Calculated properties

According to rSCAN, potassium aluminum tetrafluoride (KAlF₄) (#119) has an electron effective mass of 0.58 m_0.
At the GLLB-SC level, Cd3SSe2 (Imm2) shows a hole eff. mass (directional harmonic avg.) of 0.281 m_0.
According to DFT-PBE, ordered Ga₀.₅Al₀.₂₅In₀.₂₅As₀.₅Sb₀.₅ (#6) (SL with (m, n) = (1, 1)) (remark: doubtful: it includes the strain energy of another functional's geometry) has a formation energy from the elements of -0.23 eV/atom.
According to DFT (LDA), TiWC (P3m1) has a V/N of 12.1 Å^3/atom.
At the DFT-PBE level, Ti2CoCu (P4/nmm) shows a density of states within about 0.4 eV of the Fermi energy of 0.937 states/eV per atom, a spin polarization near the Fermi level of -24.03 % and a highest spin magnetic moment among all atomic sites of 1.287 μ_B.
At the DFT-PBEsol level, ordered AlAs₀.₅P₀.₅ (#156) (SL with (m, n) = (3, 3)) shows a G_VRH of 42.45 GPa, an E_VRH of 108.0 GPa, a ν (Hill average) of 0.273, a Vickers hardness H_V from an empirical formula of 6.410 GPa, a longitudinal wave velocity of the polycrystalline aggregate of 6.659 km/s and a transverse acoustic velocity v_T in polycrystalline form of 3.722 km/s.
At the DFT-PBE level, zinc-blende GaSb (F-43m) (remark: doubtful) shows a Vickers hardness H_V from an empirical formula of 4.184 GPa, a longitudinal wave velocity of the polycrystalline aggregate of 3.925 km/s, a transverse acoustic velocity v_T in polycrystalline form of 2.287 km/s and a θ_D from the mean sound velocity of 243.1 K. Experimentally, it has a Knoop hardness of 4.48 GPa (sphalerite, varies by 0.27 GPa with indenter orientation), a longitudinal speed of sound of 4.26 km/s (298 K), a transverse speed of sound of 2.52 km/s and a Debye temperature of 266 K (referred to 0 K).
According to r²SCAN+D3(BJ), an ultrathin sheet of ordered In₀.₅Ga₀.₅S₀.₅Se₀.₅ (bilayer, 0° twist, Se atop In) has a lattice parameter along the a axis of 3.805 Å, a mean nearest-neighbour (NN) spacing of 2.491 Å, a thickness d from the bottommost to the topmost atom of 13.09 Å and a center-to-center interlayer distance of 8.128 Å.
At the PW91 level, anti-K2NiF4-type Ca₄As₂O shows an electron effective mass of 0.25 m_0.
At the rev-vdW-DF2 level, WMoS4 (P-6m2) shows a V/N of 18.1 Å^3/atom.
At the DFT (LDA) level, an ultrathin sheet of Sb₂SeTe₂ (bilayer, 0° twist, Se atop Sb) (remark: doubtful) shows an E_vac − E_VBM of 4.72 eV.
At the PBE+D3(BJ) level, an ultrathin sheet of zirconium monochloride (ZrCl) (bilayer, one layer rotated by 180°, Cl directly above Cl) shows a bilayer binding energy of 0.248 J/m².
According to DFT-PBE, ordered AlSb₀.₅As₀.₅ (#115) (SL with (m, n) = (1, 1)) has a V/N of 26.8 Å^3/atom.
At the DFT-PBE level, ordered NbMo₁.₅W₁.₅ (#166) (SL with (m, n) = (1, 1)) (remark: doubtful: it includes the strain energy of another functional's geometry) shows a formation energy from the elements of -0.07 eV/atom.
At the DFT (LDA) level, CoNi₃Al₄Si₄ (#11) (SL with (m, n) = (4, 4)) shows a formation energy from the elements of -0.52 eV/atom.
According to DFT-PBE, HfZrCN (#156) has a formation energy from the elements of -1.21 eV/atom.
At the SevenNet-0 (machine-learned potential) level, NiPtFe₂ (#123) (SL with (m, n) = (2, 2)) shows a formation energy from the elements of -0.10 eV/atom.
According to PBE+D3(BJ), a sheet of AuInSe2 (two layers, turned 180°, Au over Au) (remark: doubtful) has a workfunction of 4.48 eV.
According to SevenNet-l3i5 (machine-learned potential), CdPbHg₂Se₄ (#156) (SL with (m, n) = (2, 2)) has a V/N of 32.8 Å^3/atom.
At the DFT-PBE level, ordered Mg₀.₂₅Zn₀.₂₅Cd₀.₅O (#8) (SL with (m, n) = (1, 1)) shows a hole eff. mass (directional harmonic avg.) of 0.430 m_0.
According to PW91, an ultrathin sheet of platinum diselenide (PtSe₂) (bilayer, parallel stacking, Se above subsurface Se) has a CBM depth below vacuum of 4.66 eV.
At the Stillinger-Weber (force field) level, ordered Cd₀.₇₅Hg₀.₂₅Se₀.₅Te₀.₅ (#156) shows a G_VRH of 22.25 GPa, an E_VRH of 57.69 GPa, a C11 of 77.69 GPa, a C12 of 32.77 GPa, a C13 of 30.13 GPa and a C33 of 83.42 GPa.
According to optB88-vdW, an ultrathin sheet of MoSTe (parallel-stacked bilayer with S in the hollow position) (remark: doubtful) has a workfunction of 3.64 eV.
According to DFT-PBE, ZrC (P63mc) has a V/N of 15.3 Å^3/atom. As measured, ZrC (Fm-3m) has a volume of 12.98 Å³/atom (298 K, diffraction).